Calculated properties

Crystal	Symmetry	System	Theory	Remark	Result	expt.
In4Sb3Se	Pmm2, orthorhombic	on the lattice of Sc4Sb3Se	DFT-PBEsol	-	average DOS within approximately ±0.2 eV of the Fermi level 0.377 states/eV per atom	-
1T-TiSe2	P-3m1, trigonal	+1.5% uniaxial strain along [11-20]	DFT-PBEsol	-	average DOS within approximately ±0.2 eV of the Fermi level 0.331 states/eV per atom; avg. Fermi velocity v_F 3.506 10⁵ m/s	-
BaSr4Mg4	I4/mmm, tetragonal	-	WC	doubtful	average DOS within approximately ±0.2 eV of the Fermi level 1.026 states/eV per atom	-
SrGa6	P4/mmm, tetragonal	-	DFT (LDA)	-	average DOS within approximately ±0.2 eV of the Fermi level 0.335 states/eV per atom	-
Pt5Li4	I4/mmm, tetragonal	-	DFT-PBEsol	-	average DOS within approximately ±0.2 eV of the Fermi level 0.605 states/eV per atom	-
RbZnBi	P4/nmm, tetragonal	on the lattice of KZnBi	DFT-PBEsol	-	average DOS within approximately ±0.2 eV of the Fermi level 0.115 states/eV per atom	-
HTT La2NiO4	-	+4.5% uniaxial strain along [001]	DFT-PBEsol	not the ground state	average DOS within approximately ±0.2 eV of the Fermi level 0.435 states/eV per atom; spin polarization near E_F -52.94 %; largest atomic spin magnetic moment 0.171 μ_B	unstrained La2NiO4 (P42/ncm): ordered moment = 1.7 μB (for Ni, roughly)
Mg2Al	C2/c, monoclinic	-	DFT-r2SCAN	-	average DOS within approximately ±0.2 eV of the Fermi level 0.418 states/eV per atom; Hill-averaged shear modulus G_H 15.14 GPa; isotropic Young's modulus in the Voigt–Reuss–Hill (VRH) scheme 41.35 GPa; Poisson's ratio ν_H in the Hill approximation 0.365; polycrystalline P-wave velocity 5.840 km/s; polycrystalline shear wave velocity 2.689 km/s	-